C₈H₆N₂O₂S₄ (space group P1̄), 1.5 GPa
functional: r2SCAN+rVV10
V/N: 11 A^3/atom
expt.: C8H6N2O2S4 (P-1) at ambient pressure: volume = 12.81 Å³/atom (298 K, diffraction)

Bi8SeS5Te6 (space group Pm)
functional: PET-OMat-S+D3(BJ) (machine-learned potential)
V/N: 30 A^3/atom

double perovskite tricalcium tungstate, 3 GPa
functional: DFT (PBEsol)
V/N: 12 A^3/atom
expt.: Ca3WO6 (P21/c) at ambient pressure: volume = 12.91 Å³/atom (diffraction)

La₂Ag₂ZnCd (space group P3̄m1)
functional: r2SCAN+rVV10
V/N: 24 A^3/atom

TiAl2 (space group P6422)
functional: r2SCAN+SOC
V/N: 17 A^3/atom
expt.: TiAl2 (Cmmm): volume = 16.09 Å³/atom (diffraction)

CaPt₄Ag (space group F4̄3m)
functional: DFT (PBEsol)
V/N: 17 A^3/atom

RbAlSbH (space group P63mc)
functional: DFT-LDA
V/N: 26 A^3/atom

Re₃S₄Se₂ (space group P3m1)
functional: r2SCAN+D3(BJ)
V/N: 20 A^3/atom

CaAg₆Ge₂ (space group P4/mmm), +2% (001) biaxial strain
functional: HSE12s
V/N: 20 A^3/atom

TaNbWMo (space group F4̄3m)
functional: DFT (PBEsol)
V/N: 16 A^3/atom

Rn (space group Fm3̄m)
functional: DFT-LDA
V/N: 55 A^3/atom

Ni₃Pt₂Ag (space group Cm)
functional: DFT (PBEsol)
V/N: 13 A^3/atom

YTaIr₂Sb₂ (space group Pmn2₁)
functional: PET-MAD-S 1.6 (machine-learned potential)
V/N: 22 A^3/atom

La₃LuRu₄Sn₂ (space group Amm2)
functional: PET-OMat-S (machine-learned potential)
V/N: 23 A^3/atom

L12 AgCu₃ (space group Pm3̄m)
functional: PET-MAD-S 1.6 (machine-learned potential)
V/N: 13 A^3/atom

B2 magnesium monoxide
functional: rigid-ion Morse (force field)
V/N: 9 A^3/atom
expt.: MgO (Fm-3m): volume = 9.35 Å³/atom (300 K, diffraction)

Cd₅MgSSe₅ (space group P3m1)
functional: DFT (r2SCAN)
V/N: 28 A^3/atom

TiPdCuIn (space group F4̄3m)
functional: MS-PBEl
V/N: 16 A^3/atom

Cu₃VS₃Te (space group R3m)
functional: DFT-LDA
V/N: 19 A^3/atom

K₂TlPO₄ (space group Imm2)
functional: MACE-MPA-0 (machine-learned potential)
V/N: 18 A^3/atom

carbon dioxide (space group R3̄c), 2 GPa
functional: HSE06+D3
V/N: 13 A^3/atom
expt.: CO2 (Pa-3) at ambient pressure: volume = 14.82 Å³/atom (150 K, diffraction)

chalcopyrite AgGaS2 (space group I-42d)
functional: vdW-DF-C09
V/N: 22 A^3/atom
expt.: volume = 21.30 Å³/atom (diffraction)

CrPt (space group Pmma)
functional: PET-OMat-S (machine-learned potential)
remark: not the ground state
V/N: 13 A^3/atom

rhombohedral lanthanum aluminium oxide
functional: MACE-MPA-0 (machine-learned potential)
V/N: 11 A^3/atom
expt.: volume = 10.85 Å³/atom (diffraction)